GFN1-xTB (tight binding) predicts that indium monoarsenide (uniaxial [111] strain of +1%) has an energy relative to the unstrained cell of 0.435 meV/atom and a uniaxial stress, positive in tension of 0.500 GPa.

DFT-PBE gives scandium orthoaluminate in R32, rhombohedral (under biaxial strain of +1% in the (0001) plane) a calculated smallest direct gap of 4.213 eV.

PET-OMAD-S (machine-learned potential) gives Pb3ZrTi2O9 in Cmm2 (at 7.5 GPa) a lowest optical phonon at the zone centre (negative if imaginary) of -33.23 cm⁻¹.

DFT-PBE gives thortveitite-type Mg2As2O7 in C2/m (+2% biaxial strain in the (001) plane) a volume of 12.6 Å³ per atom. In the lab, unstrained Mg2As2O7 (C2/m) shows a volume of 11.77 Å³/atom (diffraction).

DFT-PBEsol predicts that ordered Sn0.5Si0.5O2 in Cmmm, orthorhombic (+2.4% (010) biaxial strain, out-of-plane dimension fixed) has an energy relative to the unstrained cell of 24.04 meV/atom and a mean in-plane stress, positive in tension of 15.54 GPa.

DFT-PBE predicts that Co4In3Al7 in P63/mmc has a formation energy of -0.26 eV per atom.

DFT-PBE gives S4SnZr in Cmmm, orthorhombic a density of states within about 0.2 eV of the Fermi level of 0.122 states/eV per atom.

DFT-PBE predicts that Al3Ga3In2N8 in Cm, monoclinic (uniaxial strain ∥ [001]: +1.5%, transverse dimensions constant) has an energy relative to the unstrained cell of 2.427 meV/atom and a uniaxial stress, positive in tension of 4.355 GPa.